Simulation summary

When monoclinic RbAsS2 (space group Cc, no. 9) ((010) plane strained biaxially by +2%) is calculated with r2SCAN meta-GGA, the lowest optical phonon at the zone centre (negative if imaginary) is 31.18 cm⁻¹, the mean electronic relative permittivity is 3.883 and the long-wavelength refractive index (mean over directions) is 1.971.

We ran PET-OMat-S (machine-learned potential) on trigonal Cs2HfF6 (cesium hexafluorohafnate) (space group P-3m1, no. 164) and found that its volume is 20.8 Å³/atom. Experimentally, it has a volume of 19.65 Å³/atom (diffraction).

We ran HSE06 hybrid DFT on rhombohedral InCuSe2 (space group R-3m, no. 166) and found that its theoretical band gap is 1.15 eV. Experiment gives InCuSe2 (phase not stated) a band gap of 1.04 eV (bulk).

We ran r2SCAN meta-GGA on tetragonal Mg2LaNbO6 (space group I4/m, no. 87) (remark: doubtful) and found that its hole mass (harmonic mean over directions) is 1.386 m_e.

We ran SevenNet-l3i5 (machine-learned potential) on tetragonal TaVTi4Ga2 (space group I4/mmm, no. 139) (remark: doubtful: it relaxed to a cell whose proportions differ from the given one's by over 8%) and found that its volume is 16.1 Å³/atom.

We ran GGA-PBEsol on trigonal Mg2PbS3 (space group P-3m1, no. 164) and found that its hole mass (harmonic mean over directions) is 0.394 m_e, its shear modulus (Hill average) is 40.95 GPa, its Young's modulus (Hill average) is 103.1 GPa, its elastic constant C11 is 116.3 GPa and its elastic constant C12 is 42.90 GPa.

When rhombohedral CuZnSn2O6 (space group R3, no. 146) is calculated with GGA-PBEsol, the net magnetic moment is 0.10 μB/atom.

We ran GGA-PBEsol on triclinic MgHgPb2As3P (space group P1, no. 1) (in the MgHgSn2As3P lattice) (remark: without LO-TO splitting) and found that its highest zone-center phonon frequency is 368 cm-1.

We ran HSE06 hybrid DFT on PdPt2Bi2 (space group R-3m) (remark: without LO-TO splitting) and found that its highest zone-center phonon frequency is 162 cm-1.

When rhombohedral Mg6ZnO7 (space group R-3m, no. 166) (at a pressure of 2 GPa) is calculated with rigid-ion Morse (force field), the volume is 9.4 Å³/atom.

When TaPt2SSe5 (space group P3m1) (at 3 GPa) is calculated with HSE06+D3(BJ), the volume is 18.7 Å³/atom.

We ran MACE-MPA-0 (machine-learned potential) on GaAsO3 (space group R3m) (remark: without LO-TO splitting) and found that its highest zone-center phonon frequency is 713 cm-1.

We ran r2SCAN meta-GGA on rhombohedral CdSnO3 (cadmium metastannate) (space group R3c, no. 161) and found that its lowest optical phonon at the zone centre (negative if imaginary) is 94.33 cm⁻¹, its mean lattice thermal conductivity at 300 K is 7.459 W/(m K) and its lattice thermal conductivity across the c axis at 300 K is 7.588 W/(m K).

We ran r2SCAN+D3(BJ) on orthorhombic HfMoGe (space group Pnma, no. 62) and found that its volume is 16.9 Å³/atom.

We ran vdW-DF3-opt2 on Y2RhPd (space group Fm-3m) and found that its formation energy is -0.90 eV/atom.

We ran DFT-LDA on trigonal SrOs2O6 (space group P-31m, no. 162) and found that its bulk modulus is 108 GPa.

We ran GGA-PBEsol on IrBiP (space group P21/c) and found that its elastic Debye temperature is 319.9 K.

We ran CAM-B3LYP on rhombohedral NaAlSe2 (space group R-3m, no. 166) and found that its theoretical band gap is 5.26 eV.

We ran GGA-PBEsol on MgAuO2 (space group C2/m) and found that its volume is 12.0 Å³/atom.

We ran HSE06 hybrid DFT on rhombohedral Ga4AlAsP4 (space group R3m, no. 160) and found that its theoretical smallest direct gap is 2.199 eV and its hole mass (harmonic mean over directions) is 0.249 m_e.

We ran r2SCAN meta-GGA on rhombohedral Ge5Si3 (space group R3m, no. 160) and found that its lowest optical phonon at the zone centre (negative if imaginary) is 62.68 cm⁻¹.

When monoclinic Y2TeSeF2 (space group C2/m, no. 12) is calculated with r2SCAN+D3(BJ)-ATM, the volume is 22.6 Å³/atom.

We ran PET-OMAD-S (machine-learned potential) on monoclinic HfZrO4 (HZO) (space group P21/m, no. 11) (remark: without LO-TO splitting) and found that its highest zone-center phonon frequency is 685 cm-1.

We ran r2SCAN meta-GGA on tetragonal ScHfCuZn (space group P4mm, no. 99) and found that its volume is 17.5 Å³/atom.

We ran MACE-MPA-0+D3(BJ) (machine-learned potential) on hexagonal TeAsI (space group P63mc, no. 186) (remark: without LO-TO splitting) and found that its highest zone-center phonon frequency is 248 cm-1.

When Bi2Te3-type indium(III) telluride (space group R-3m, no. 166) ([11-20] axis strained uniaxially by +1.5%) is calculated with r2SCAN+D3(BJ), the lowest optical phonon at the zone centre (negative if imaginary) is -44.18 cm⁻¹.

We ran r2SCAN meta-GGA on tetragonal SrAlSi (space group P4/nmm, no. 129) and found that its resistivity times mean free path, ρλ (along c) is 27.83 10⁻¹⁶ Ω m².

We ran r2SCAN meta-GGA on monoclinic K2SnPbF6 (space group Pm, no. 6) (remark: doubtful) and found that its hole mass (harmonic mean over directions) is 2.465 m_e.

When tetragonal AgRh2Si (space group P4/mmm, no. 123) is calculated with r2SCAN meta-GGA, the theoretical band gap is 0.00 eV.

When trigonal HfTi2SiC4 (space group P3m1, no. 156) is calculated with SevenNet-0 (machine-learned potential) (remark: doubtful: it relaxed to a cell whose proportions differ from the given one's by over 8%; without LO-TO splitting), the highest zone-center phonon frequency is 727 cm-1.

When rhombohedral InGa4P2As3 (space group R3m, no. 160) ((0001) plane strained biaxially by +2.4%) is calculated with GGA-PBEsol, the volume is 23.5 Å³/atom.

We ran r2SCAN meta-GGA on Zn5S3Te2 (space group C2) and found that its static dielectric constant is 9.8.